Formula	Space group	experimental value	Method	Volume at 300 K with vibrations by r2SCAN [Å³ per atom]
MnNi4	Cmmm	-	r2SCAN, at 300 K with vibrations	11.18
LaLuAl4	R-3m	-	r2SCAN+rVV10, at 300 K with vibrations	20.75
Ta4MoC4	I4/m	-	r2SCAN, at 300 K with vibrations	11.99
TaMo3Ga2C2	P3m1	-	r2SCAN, at 300 K with vibrations	13.63
TmB2C2	P4/mbm	volume = 9.86 Å³/atom (diffraction)	r2SCAN, at 300 K with vibrations	9.90
rhombohedral Sb	R-3m	volume = 30.21 Å³/atom (299 K, diffraction)	r2SCAN+rVV10, at 300 K with vibrations	31.00
Sc6Al2O	Fm-3m	-	r2SCAN, at 300 K with vibrations	19.37
Bi2Sn4Se7	C2/m	-	r2SCAN+rVV10, at 300 K with vibrations	28.99
BaZnSbF	P4/nmm	volume = 24.08 Å³/atom (293 K, diffraction)	r2SCAN+rVV10, at 300 K with vibrations	24.06
UMoC2	Pnma	volume = 12.54 Å³/atom (diffraction)	r2SCAN, at 300 K with vibrations	12.78
MnPt7	Fm-3m	-	r2SCAN, at 300 K with vibrations	15.31
sigma-phase Nb2Pt	-	-	r2SCAN, at 300 K with vibrations	17.11
Ga6MoO12	R-3	-	r2SCAN, at 300 K with vibrations	10.05
BeTe	F-43m	-	r2SCAN+rVV10, at 300 K with vibrations	22.66
PtGeS	Pca2_1	-	r2SCAN, at 300 K with vibrations	17.25
NaSrCu	Cmcm	-	r2SCAN, at 300 K with vibrations	33.07
olivine-type CaYGaO4	Pnma	-	r2SCAN, at 300 K with vibrations	14.19
KTa3O8	P2_1/c	-	r2SCAN, at 300 K with vibrations	13.15
B2 IrAl	Pm-3m	-	r2SCAN, at 300 K with vibrations	13.52
Ca6TiO8	Fm-3m	-	r2SCAN, at 300 K with vibrations	14.11
NaScHfO4	Pmc2_1	-	r2SCAN, at 300 K with vibrations	12.21
Ba2NiReO6	Fm-3m	-	r2SCAN, at 300 K with vibrations	13.21
fluorite CaF2	-	volume = 13.59 Å³/atom (diffraction)	r2SCAN, at 300 K with vibrations	13.69
Zr2Si	I4/mcm	volume = 19.29 Å³/atom (diffraction)	r2SCAN, at 300 K with vibrations	19.55
MgZn2Te3	Cc	-	r2SCAN+rVV10, at 300 K with vibrations	30.04
Nb3S2	I4/mmm	-	r2SCAN+rVV10, at 300 K with vibrations	17.33
Ca2Pd2In	C2/c	-	r2SCAN, at 300 K with vibrations	23.27
BaGe7P12	R-3	-	r2SCAN+rVV10, at 300 K with vibrations	21.68
Al2Si2O7	C2/c	-	r2SCAN, at 300 K with vibrations	10.60
Y3InN2	P6_3/mmc	-	r2SCAN, at 300 K with vibrations	19.14
double perovskite Ba2MnWO6	Fm-3m	-	r2SCAN, at 300 K with vibrations	13.98
Sc3Ni4Ge2Si2	Immm	-	r2SCAN, at 300 K with vibrations	14.60